Computed values

LiWAs (#216) was studied in r2SCAN+rVV10, where its cell volume per atom equals 16.4 Å^3/atom. As measured, LaCrO3 (Pnma) has a volume of 11.71 Å³/atom (298 K, diffraction). orthorhombic perovskite lanthanum chromium oxide was studied in r2SCAN+U, where its cell volume per atom equals 11.8 Å^3/atom. Within r2SCAN, W6ReIr (Pm-3) is found to have a cell volume per atom of 15.6 Å^3/atom. Within r2SCAN+U, TiV3O8 (#1) is found to have a cell volume per atom of 11.6 Å^3/atom. GeOF2 (#15) was studied in HSE06, where its cell volume per atom equals 11.0 Å^3/atom. Within r2SCAN+U, SrCaV4O8 (#5) is found to have a cell volume per atom of 10.9 Å^3/atom. Na2BiTi2TaO3F12 (#9) was studied in HSEsol, where its cell volume per atom equals 14.3 Å^3/atom. Be2Si3C4 (#115) was studied in r2SCAN, where its cell volume per atom equals 9.1 Å^3/atom. Within r2SCAN, Co3BeSi4 (#146) is found to have a cell volume per atom of 10.6 Å^3/atom. Y2MgAu6 (#139) was studied in r2SCAN, where its cell volume per atom equals 19.9 Å^3/atom. Within r2SCAN, Hf2Ti3GeO12 (#7) is found to have a cell volume per atom of 10.3 Å^3/atom. Ta2V3Ge (#166) was studied in r2SCAN, where its cell volume per atom equals 14.9 Å^3/atom. CsRb3Mg2I8 (Pm) was studied in r2SCAN+rVV10, where its cell volume per atom equals 45.1 Å^3/atom. Within r2SCAN+rVV10, Sr4HfSb4 (#218) is found to have a cell volume per atom of 36.6 Å^3/atom. Cu2Ta4O11 (#15) was studied in PBEsol, where its cell volume per atom equals 12.2 Å^3/atom. Within r2SCAN, Na2GeS3 (#14) is found to have a cell volume per atom of 23.4 Å^3/atom.